Simulation summary

PET-MAD-S 1.6 (machine-learned potential) predicts that Y<sub>5</sub>Si<sub>3</sub>C [P6<sub>3</sub>/mcm] has a cell volume per atom of 22.4 Å3/atom.
WC predicts that Mn<sub>2</sub>CoNi [P4/mmm] has a net magnetic moment μ of 2.18 μ_B/atom.
PBE predicts that Hf<sub>3</sub>Zr<sub>3</sub>CN<sub>5</sub> [Cm] (under uniaxial strain of +3% in the [100] direction) has a cell volume per atom of 12.3 Å3/atom.
PET-OMat-S (machine-learned potential) predicts that LuAgS2 [I41/amd] has a cell volume per atom of 21.4 Å3/atom.
PBE gives InPS<sub>4</sub> [I-4] (remark: without LO-TO splitting) a highest Γ-point phonon frequency of 525 cm-1.
PBE predicts that ZnNiC<sub>2</sub>O<sub>6</sub> [R-3] has a hole effective mass (harmonic mean over directions) of 2.095 m_0 and a largest local magnetic moment (spin contribution) of 1.601 Bohr magnetons.
r2SCAN predicts that HfZr<sub>2</sub>N<sub>3</sub> [P2/m] has a ΔH<sub>f</sub> of -1.93 eV atom⁻¹.
Measurements on unstrained SiO2 (P3221) find a volume of 12.55 Å³/atom (diffraction). Tersoff (force field) predicts that SiO<sub>2</sub> [Fddd] (under uniaxial strain of +2.4% in the [001] direction) has a cell volume per atom of 15.0 Å3/atom.
In experiments on unstrained TiO2 (anatase, I41/amd), the hole mass is 0.8 m_e (298 K). LDA predicts that TiO2 [Pnma] (+1.5% biaxial strain in the (001) plane) (remark: doubtful) has a hole effective mass (harmonic mean over directions) of 1.962 m_0.
r2SCAN gives Cd4SeTe3 [Pmm2] (-3% biaxial strain in the (100) plane) a longest Te–X distance (X = first-shell neighbor) of 2.813 Å and a relative change in the (100) interplanar spacing of 3.046 %.
PET-OMAD-S (machine-learned potential) predicts that Ge<sub>3</sub>STe<sub>2</sub> [P-3m1] has an arithmetic mean of the Voigt and Reuss shear moduli of 30.13 GPa, a polycrystalline Young's modulus (Hill) of 76.89 GPa, a single-crystal elastic constant C11 of 95.29 GPa, a single-crystal elastic constant C12 of 31.50 GPa, a single-crystal elastic constant C13 of 46.38 GPa and a single-crystal elastic constant C33 of 75.62 GPa.
PBE predicts that a 2D slab of BiScSTe<sub>2</sub> has an average nearest-neighbor distance of 2.854 Å, a thickness between the outermost atoms of 6.920 Å, an a-axis length of 4.154 Å and a mean distance between the scandium site and the 3 closest atoms of 2.571 Å.
PBE predicts that Sc<sub>2</sub>Ga<sub>3</sub>BN<sub>6</sub> [Cm] has a theoretical minimum direct energy gap of 2.129 eV.
PBE predicts that InGaAlN<sub>3</sub> [Cm] (-2.4% biaxial strain parallel to (010)) has an electron effective mass m* of 0.17 m_0.
PBE predicts that RuCu [Pm-3m] has a mean density of states in a window of roughly ±0.2 eV centred on E<sub>F</sub> of 1.198 states/eV per atom and an average Fermi velocity of 3.900 10⁵ m/s.
r2SCAN+rVV10 gives NbWS3Te [P3m1] (-1.5% biaxial strain in the (0001) plane) a mean density of states in a window of roughly ±0.2 eV centred on E<sub>F</sub> of 0.395 states/eV per atom.
PBE predicts that zincblende ScN has an arithmetic mean of the Voigt and Reuss shear moduli of 45.06 GPa, a polycrystalline Young's modulus (Hill) of 122.1 GPa, an energy difference ΔE vs. the rock salt (B1) structure of 303.3 meV per atom, an isotropic Poisson ratio (VRH) of 0.355 and an aggregate compressional wave velocity V<sub>P</sub> of 7.752 km s⁻¹.
r2SCAN predicts that YAl<sub>2</sub> [Fd-3m] (+0.5% biaxial strain parallel to (001)) has a mean density of states in a window of roughly ±0.2 eV centred on E<sub>F</sub> of 0.529 states/eV per atom.
PBE+U predicts that HgV<sub>2</sub>P<sub>4</sub>O<sub>14</sub> [P-1] has a ΔH<sub>f</sub> of -2.53 eV atom⁻¹.
PBE predicts that MnFe<sub>4</sub> [I4/mmm] (+1% biaxial strain parallel to (001)) (remark: doubtful) has a mean density of states in a window of roughly ±0.2 eV centred on E<sub>F</sub> of 0.981 states/eV per atom, a spin polarization near the Fermi level of 6.73 %, a largest local magnetic moment (spin contribution) of 2.378 Bohr magnetons, an E<sub>strain</sub> of 2.564 meV per atom and an average in-plane stress (tensile positive) of 3.029 GPa.
PBEsol predicts that GaAl<sub>2</sub>As<sub>3</sub> [P3m1] (under uniaxial strain of +0.8% in the [1-100] direction) has an electron effective mass m* of 0.08 m_0.
Experiment gives HfGeO4 (I41/a) a bulk modulus of 242 GPa (high-pressure angle-dispersive powder X-ray diffraction). SevenNet-0+D3(BJ) (machine-learned potential) gives HfGeO<sub>4</sub> [C2/m] a bulk modulus of 146 GPa.
PBE+D3(BJ) gives Mo4S5Te3 [Pm] (+3% uniaxial strain along [010]) a longest Te–X distance (X = first-shell neighbor) of 2.715 Å and a mean strain normal to the load axis of -0.575 %.
PBEsol predicts that HfW<sub>2</sub>CN<sub>2</sub> [P3m1] has a cell volume per atom of 10.6 Å3/atom.